compound & space group & case & functional & remark & result & experiment \\
\hline
ZnPdO3 & C2/m & - & HSE06 hybrid DFT & - & calculated VBM–CBM gap 1.76 eV & - \\
PbPt$_{3}$O$_{7}$ (lead platinum oxide) & R$\bar{3}$, #148 & - & r2SCAN meta-GGA & - & calculated density 8.97 g/cm^3; formation energy with respect to competing phases 49 meV atom⁻¹; cohesive energy E$_{c}$ 4.34 eV per atom & - \\
V$_{2}$SiO$_{4}$ & Pnma, #62 & - & r2SCAN+U & the magnetic order is undecided & largest site-resolved magnetic moment 2.27 μ_B; volume magnetization μ$_{0M}$ 0.00 T; energy by which FM order is favored over the best competing order -66.8 meV per magnetic atom & - \\
chalcopyrite MgSiP2 & I-42d & - & r2SCANh & - & calculated VBM–CBM gap 2.08 eV & band gap 2.2 eV \\
Ba(BrO$_{3}$)$_{2}$ & C2/c, #15 & - & r2SCAN meta-GGA & - & calculated density 3.99 g/cm^3; cohesive energy E$_{c}$ 3.16 eV per atom & - \\
AgNbO$_{3}$ (silver niobium oxide) & Pmc2$_{1}$, #26 & - & r2SCAN meta-GGA & - & formation energy with respect to competing phases 15 meV atom⁻¹ & - \\
InAlTe$_{2}$ICl & P3m1, #156 & - & r2SCAN+rVV10 & - & calculated Kane parameter E$_{p}$ for the transition across the lowest direct bandgap 1.02 eV & - \\
KMnHTe & Cmcm & - & r2SCAN+rVV10 & - & calculated density 3.64 g/cm^3; formation energy with respect to competing phases 148 meV atom⁻¹; cohesive energy E$_{c}$ 2.85 eV per atom & - \\
Y-Zn-Ga compound YZn$_{2}$Ga & Cmcm, #63 & (131) slab & r2SCAN meta-GGA & - & surface formation energy 1.17 J m⁻² & - \\
AgMg2AlTe4 & I-4 & - & HSE06 hybrid DFT & - & net magnetization 0.00 μ_B/atom & - \\
KVMo$_{2}$Se$_{6}$ (potassium vanadium molybdenum selenide) & P$\bar{6}$2m, #189 & temperature: 300, mass of: K, mass: 7.0 & Boltzmann equation in r2SCAN, with K's mass set to 7 & - & coherence fraction κ$_{C}$/(κ$_{P}$ + κ$_{C}$) at 300 K from r2SCAN BTE calculations with one element's mass modified 1.29 %; 4-phonon to total scattering rate ratio τ$_{4ph}$⁻¹/τ$_{tot}$⁻¹ for heat-carrying modes with one element's mass rescaled (phonon BTE, r2SCAN, 300 K) 5.6 %; phonon MFP at 50% κ$_{L}$ accumulation at 300 K from the r2SCAN BTE with the atomic mass of one element modified 95.9 nm; r2SCAN phonon thermal conductivity in the a direction at 300 K from Boltzmann transport theory with one element's mass artificially altered 20.97 W/(m K); κ$_{L}$ along b at 300 K (r2SCAN, phonon BTE, modified mass for one element) 20.97 W/(m K); r²SCAN Boltzmann transport lattice thermal conductivity κ$_{lat}$ along c at 300 K with an artificial mass for one element 1.04 W/(m K) & - \\
Ti$_{2}$VO$_{4}$ (titanium vanadium oxide) & Fdd2, #43 & - & r2SCAN+U & without scattering by spins & BTE-calculated LTC along the a axis at 300 K using r2SCAN+U 9.66 W/(m K); b-axis lattice thermal conductivity κ$_{l}$ at T = 300 K from Boltzmann transport theory at the r²SCAN+U level 8.41 W/(m K); phonon thermal conductivity in the c direction at 300 K from the BTE with r2SCAN+U force constants 12.86 W/(m K); phonon thermal conductivity κ$_{ph}$ in the direction where it is highest, from the Boltzmann equation with r2SCAN+U at 300 K 12.86 W/(m K); r2SCAN+U BTE mean phonon thermal conductivity at 300 K neglecting phonon-isotope scattering 10.37 W/(m K) & - \\
LaZnSnH (lanthanum zinc tin hydride) & P3m1, #156 & - & HSE06 hybrid DFT & - & formation energy -0.69 eV per atom & - \\
gugiaite (Ca$_{2}$BeSi$_{2}$O$_{7}$) & - & - & HSE06 hybrid DFT & - & calculated E$_{g}$^dir 7.16 eV & - \\
K$_{3}$C$_{4}$S & P$\bar{3}$m1, #164 & - & r2SCAN+rVV10 & - & minimum plasma frequency over polarization directions 0.08 eV; middle principal plasma frequency normalised by the highest 1; flat-surface solar absorptance 65 %; visible light transmission (VLT) at 10 nm film thickness 93 %; Q$_{LSP}$ (−ε′/ε″) at 1064 nm 0.00; R at 1064 nm 66 % & - \\
(103)-oriented Zn$_{3}$Si$_{2}$O$_{7}$ surface & P2$_{1}$, #4 & - & r2SCAN meta-GGA & - & ionization potential 7.27 eV & - \\
Ni-Cu-Be compound NiCuBe$_{2}$ & Fm$\bar{3}$m, #225 & - & r2SCAN meta-GGA & - & electrical resistivity at 300 K 5.3 μΩ·cm & - \\
ordered GeTe$_{0.8}$Se$_{0.2}$ & R3m, #160 & temperature: 300 & r2SCAN+rVV10 & - & c-axis lattice thermal conductivity at 300 K from the Boltzmann transport equation with r2SCAN 1.21 W/(m K) & - \\
La-Ni-Sn compound LaNiSn$_{2}$ & Cmcm, #63 & - & r2SCAN meta-GGA & - & mean atomic volume 23.6 Å3/atom & - \\
Nb$_{4}$CAs$_{3}$ & P6$_{3}$/mmc, #194 & - & r2SCAN meta-GGA & - & formation energy -0.78 eV per atom & - \\
ZnSb$_{2}$ (zinc antimonide) & Pna2$_{1}$, #33 & temperature: 900, bands: hse06, carriers: electrons, doping: 19 & r2SCAN's bands fitted to HSE06's (with spin-orbit coupling) & - & E$_{g}$ used (HSE06+SOC) 1.17 eV & - \\
BiGe$_{2}$O$_{6}$ & P$\bar{3}$1m, #162 & - & r2SCAN+rVV10 & - & mean atomic volume 11.3 Å3/atom & - \\
Ca2Mg2(CN2)N2 & Pnma & - & HSE06 hybrid DFT & - & calculated VBM–CBM gap 2.18 eV & - \\
MnTe$_{5}$ (manganese telluride) & Cmmm, #65 & - & r2SCAN+rVV10 & - & calculated density 6.26 g/cm^3; formation energy with respect to competing phases 56 meV atom⁻¹; cohesive energy E$_{c}$ 2.81 eV per atom; total DOS at the Fermi energy 0.26 per eV per atom & - \\
YbSn3 & Pm-3m & (111) surface & r2SCAN meta-GGA & - & surface formation energy 0.53 J m⁻² & - \\
LaWB$_{4}$ (lanthanum tungsten boride) & P6/mmm, #191 & - & r2SCAN meta-GGA & - & net magnetization 0.00 μ_B/atom & - \\
In$_{2}$GeCl$_{6}$ & Fm$\bar{3}$m, #225 & - & r2SCAN+rVV10 & - & bulk elastic modulus 22 GPa & - \\
Hf-Ta-Re compound Hf$_{2}$TaRe$_{3}$ & P4$_{3}$32, #212 & - & r2SCAN meta-GGA & - & rigidity modulus 87 GPa; elastic modulus (E) 234 GPa & - \\
ZrCuSiAs-type LaZnAsO & - & - & r2SCAN meta-GGA & - & calculated density 6.44 g/cm^3; formation energy with respect to competing phases -130 meV atom⁻¹; cohesive energy E$_{c}$ 4.86 eV per atom & - \\
TaNb$_{5}$InSb (tantalum niobium indium antimonide) & Pmm2, #25 & - & r2SCAN meta-GGA & - & rigidity modulus 45 GPa; elastic modulus (E) 124 GPa & - \\
(110)-oriented cubic perovskite SrMoO$_{3}$ surface & - & - & r2SCAN meta-GGA & - & surface formation energy 1.43 J m⁻² & - \\
Sr$_{3}$In$_{4}$Ga$_{2}$As$_{6}$ (strontium indium gallium arsenide) & C2/c, #15 & (010) slab & r2SCAN meta-GGA & - & WF 3.40 eV & - \\